Computed values

Within PBE+rVV10L, an antimony substitutional on tellurium (Sb_{Te}) in ordered GaTe0.25Se0.25S0.5 in P3m1 (site fraction 1/4) (remark: doubtful: the moment doesn't fit the electron count, so bands are partly filled on this k-mesh) is found to have a net spin magnetization integrated over the cell of 0.549 μ_B and a largest local magnetic moment (spin contribution) of 0.102 μ_B.

Mo substituting for W in TaW in Cmmm (25% Mo) was studied in LAK, where its average DOS within approximately ±0.4 eV of the Fermi level equals 0.710 states/eV per atom.

Within rev-vdW-DF2, the (0 0 1) facet of As4SeTi4Zn in I4/mmm (10.1 Å thick film) is found to have an E_vac − E_F of 4.31 eV.

Within MACE-MPA-0 (machine-learned potential), Ge2N8Si3Zr in C2/m is found to have a volume of 10.0 Å³ per atom.

Within SCAN, Al3GaO6 in R-3 is found to have a theoretical E_g of 5.61 eV. When Al3GaO6 (alloy, R-3c) is measured, the band gap is 7.88 eV (film, XPS energy-loss onset).

Within PBEsol, a neutral silicon-site vacancy (V_{Si}) in C6MoSi2Ti3 in C2 (calculated in a cell of 36 atoms) (remark: doubtful: the average over energy may be far from the value at the Fermi level itself, and can even change the other way) is found to have an average DOS within approximately ±0.4 eV of the Fermi level of 0.294 states/eV per atom.

Ge7SiSn4 in P3m1 was studied in r2SCAN, where its unit-cell parameter a equals 4.201 angstrom and its c-axis lattice parameter equals 20.83 angstrom.

Within PBE, HfN6Nb5 in C2/m is found to have a unit-cell parameter a of 16.24 angstrom, a length of lattice vector b of 3.114 angstrom, a c-axis lattice parameter of 5.510 angstrom, a calculated density of 9.142 g/cc, an average nearest-neighbour interatomic distance of 2.196 angstrom and a ∠(a, c) of the conventional cell of 108.6 degrees.